How well do first-principles methods describe Rb2Pd(NO2)2Cl2 (Cmce)?

### Volume
| source | value | notes |
|---|---|---|
| PET-OMat-S (machine-learned potential) | 21.95 Å³/atom | calculated |
| DFT-HSE06 | 21.59 Å³/atom | calculated |
| DFT-r2SCAN | 20.44 Å³/atom | calculated |
| DFT-PBEsol | 20.08 Å³/atom | calculated |
| expt. | 20.71 Å³/atom | diffraction |